Calculated properties

| Crystal | Symmetry | Case | Theory | Remark | Result | observed |
|---|---|---|---|---|---|---|
| MoPO5 | C2/c, no. 15 | at p = 4 GPa | r²SCAN | - | length of lattice vector a 7.419 Å; lattice parameter b 6.953 Å; lattice parameter c 7.266 Å; volumetric mass density 4.248 g/cm³; nearest-neighbor distance averaged over all atoms 1.623 Å | MoPO5 (P4/n) at ambient pressure: density 4.06 g/cm³ (single crystal, directly measured density) |
| Li2CN2 | I4/mmm | -0.5% biaxial strain in the (001) plane | r²SCAN | - | V/N 11.6 Å3/atom | unstrained Li2CN2 (I4/mmm): volume 11.78 Å³/atom (diffraction) |
| ordered MgSe0.8Te0.2 | I4/mmm, no. 139 | - | HSE06 | - | calculated bandgap energy 2.12 eV | - |
| Mo2FeB2 | P4/mbm, no. 127 | (110) biaxial strain, ε = +2.4% | PBEsol | - | V/N 10.5 Å3/atom | unstrained Mo2FeB2 (P4/mbm): volume 10.60 Å³/atom (diffraction) |
| HfZrPtCo | F-43m, no. 216 | - | HSE06 | without LO-TO splitting | highest optical phonon frequency at Γ 187 cm⁻¹ | - |
| PbGe3SSe3 | Cm, no. 8 | - | PET-OMat-S (machine-learned potential) | - | ΔHf -0.29 eV per atom | - |
| MgZn2O3 | P-3m1, no. 164 | (0001) biaxial strain, ε = -0.8% | HSE06 | - | length of lattice vector a 2.986 Å; lattice parameter c 14.83 Å; volumetric mass density 5.888 g/cm³; nearest-neighbor distance averaged over all atoms 2.116 Å; minimum distance from Zn to its nearest neighbors 2.130 Å; maximum first-shell bond length around zinc 2.138 Å | - |
| 2H-CuAlO2 | P6_3/mmc, no. 194 | ε_[11-20] = +1.6%, uniaxial | r2SCAN+D3(BJ) | doubtful | directional harmonic mean hole mass ⟨1/mh*⟩⁻¹ 8.321 mₑ | unstrained CuAlO2 (delafossite 3R, R-3m): hole mass 0.9 m_e (single crystal, in the basal plane, 300 K, ARPES) |
| C2H2N2O | Pnma, no. 62 | - | GW (G0W0@HSE06) | - | calculated minimum vertical band gap 8.011 eV | - |
| Ti4IrAl5 | P4/mmm, no. 123 | - | HSE06 | doubtful: it includes the strain energy of another functional's geometry | ΔHf -0.59 eV per atom | - |
| Ta | Im-3m | - | EAM (force field) | - | energy per atom referenced to the Pm-3n structure -35.17 meV/atom | - |
| Ir2RhTe8 | P-1, no. 2 | - | PET-OMAD-S (machine-learned potential) | - | frequency of the lowest Γ-point optical mode (negative values denote imaginary frequencies) 66.01 cm⁻¹ | - |